First-principles data

Q: What does DFT (PBE) give for rhombohedral SnGe4S2Se3 (space group R3m) (+1% biaxial strain in the (10-10) plane)?
A: The computed bandgap energy is 0.36 eV.

Q: What does hybrid DFT (HSE06) give for tetragonal SrSc2TiO6 (space group P4/mmm) (remark: doubtful: the step to a band edge, which was taken from another method's bands, may not hold here)?
A: The computed bandgap energy is 0.90 eV.

Task: estimate the GFN1-xTB (tight binding) result for TiO2 (space group P3121) (+1.6% uniaxial strain along [1-100], other dimensions held).
Answer: computed bandgap energy 3.11 eV
As measured, unstrained TiO2 (anatase, I41/amd) has a band gap of 3.14 eV (powder, single-beam photoacoustic spectroscopy).

Task: estimate the HSE06@PBE result for α-B6O.
Answer: computed bandgap energy 2.83 eV

Task: estimate the DFT (PBEsol) result for hexagonal ScC2 (space group P6/mmm).
Answer: computed bandgap energy 0.00 eV

Task: estimate the DFT (PBEsol) result for Ti2CoAl3 (space group P4mm) (at 5 GPa).
Answer: computed bandgap energy 0.00 eV

Task: estimate the HSE06@PBE result for Rb2PtS2 (space group Immm) (+3% biaxial strain in the (001) plane).
Answer: computed bandgap energy 2.17 eV

Q: What does HSE06@PBE give for Hf2Sn2SeS7 (space group P1) (+1.5% biaxial strain in the (001) plane, other dimensions held) (remark: doubtful: the step to a band edge, which was taken from another method's bands, may not hold here)?
A: The computed bandgap energy is 0.50 eV.

Task: estimate the GW (G₀W₀@PBE) result for monoclinic ordered In0.25Al0.75N (space group Pm).
Answer: computed bandgap energy 3.21 eV

Q: What does PBE0 give for spinel MnRh2O4 (+6.75% shear strain between [001] and [110])?
A: The computed bandgap energy is 3.46 eV.

Task: estimate the PBE0 result for orthorhombic ordered Hf0.5Ti0.5O2 (space group Pmmm) (+1.5% uniaxial strain along [010]).
Answer: computed bandgap energy 4.13 eV
Experimentally, Hf0.5Ti0.5O2 (orthorhombic, Pbcn) has an optical gap of 3.42 eV (film, annealed, indirect allowed transition, XPS Hf:Ti 0.38:0.62, optical absorption).

Task: estimate the HSE06@PBE result for an isolated sheet of ordered As2Se1.5S1.5.
Answer: computed bandgap energy 2.42 eV